monoclinic MnSO₃·3H₂O | r2SCAN+U+rVV10 | avg. Bader vol. (Mn) 10.2 Å^3 | avg. Bader vol. (H) 1.6 Å^3 | avg. Bader vol. (S) 11.9 Å^3 | avg. Bader vol. (O) 15.6 Å^3
KC₈ (space group Fddd) | r²SCAN | volume-specific absorption cross-section σ_abs/V of a small sphere in H₂O (400–700 nm) 33 μm²/μm³ | volume-specific absorption cross-section σ_abs/V of a small sphere in H₂O (700–1350 nm) 7.2 μm²/μm³
Ga (space group P1̄) | r²SCAN | atomic volume 18.1 Å³ per atom [experimental value: Ga (Cmcm): volume 18.68 Å³/atom (257 K, diffraction)]
MoTlH₂Br₈ (space group P1̄) | r2SCAN+U+rVV10 shifted to the HSE06 gap | calculated blueshift of the absorption onset from the bandgap 0.54 eV | photon energy hν at the 10 per micron onset of direct absorption 1.61 eV | absorption coefficient at 589 nm from direct transitions 19 per μm | ideal PCE at 0.5 μm absorber thickness (direct transitions only) 11.5 %
C₁₄H₁₃N₅O₅S (space group P1̄) | r2SCAN+rVV10 shifted to the HSE06 gap | refractive index n at 39° from [010] (λ = 589 nm) 1.53 | index of refraction at 29° to the a-axis for a wavelength of 589 nm 1.94 | n at 589 nm along the indicatrix axis 39° from the crystallographic c axis 1.97
NaV2Br6 (space group C2/m) | r2SCAN+U+rVV10 | volume-specific absorption cross-section σ_abs/V of a small sphere in H₂O (400–700 nm) 1.8 μm²/μm³ | volume-specific absorption cross-section σ_abs/V of a small sphere in H₂O (700–1350 nm) 0.42 μm²/μm³
Ra2BiScO6 (space group Fm-3m) | HSE | calculated minimum vertical gap between the valence and conduction bands 3.15 eV | calculated band gap with SOC 3.19 eV | calculated minimum direct band gap with spin-orbit coupling 3.19 eV
Sb₂Te₂S (space group R3̄m) | HSE | calculated minimum vertical gap between the valence and conduction bands 0.46 eV | calculated band gap with SOC 0.15 eV | calculated minimum direct band gap with spin-orbit coupling 0.15 eV
LaSc5Mg4 (space group P4/mmm) | r²SCAN | Vzz(La) -9.67 ×10²¹ V/m² | EFG asymmetry (La) 0.00 | La quadrupolar coupling magnitude 48.2 MHz | max. NQR freq. (La) 10.3 MHz
Eu3TaO6 (space group R-3) | r²SCAN | electronic density of states at the Fermi level N(EF) 1.15 per eV per atom
HgSb2 (space group I41/amd) | r2SCAN+rVV10 | ħω_p 6.10 eV | RMS Fermi velocity 9.89 ×10⁵ m/s | bulk resistivity × electron mean free path 13.8 ×10⁻¹⁶ Ω m² | ħω_p,min 4.46 eV | largest principal plasma frequency 6.77 eV | resistivity–mean free path product along the best axis 11.5 ×10⁻¹⁶ Ω m²
BeZnTe₂ (space group P3m1) | r2SCAN+rVV10 | C11 98.4 GPa | C12 36.5 GPa | C13 26.2 GPa | C33 126 GPa | C44 26.1 GPa | C14 1.4 GPa
In₅Sb (space group Amm2) | r²SCAN | In 5s electron count per atom (filled states) 1.3 | mean energy of the filled indium 5s states measured from the Fermi level -4.68 eV | In 5p electron count per atom (filled states) 1.7 | mean energy of the filled indium 5p states measured from the Fermi level -3.56 eV | Sb 5s electron count per atom (filled states) 1.6 | mean energy of the filled antimony 5s states measured from the Fermi level -8.98 eV
YCoSn3 (space group Cmmm), 119Sn Mössbauer spectrum | r²SCAN | average isomer shift relative to CaSnO₃ or SnO₂ 1.87 mm/s
Rb2WBr4Cl2 (space group C2/m) | r2SCAN+U+rVV10 | antiferromagnetic-to-paramagnetic transition temperature 3.8 K | magnetic ordering temperature in the mean-field approximation 13 K | Curie–Weiss θ -10 K | magnon bandwidth 4.1 meV | maximum magnon velocity v_max 3.3 km s⁻¹
NpPbLi₂S₄ (space group P2/m) | r²SCAN | first-neighbor distance r(Np–S) 2.65 Å | first-neighbor distance r(Li–S) 2.68 Å | first-neighbor distance r(Pb–S) 2.91 Å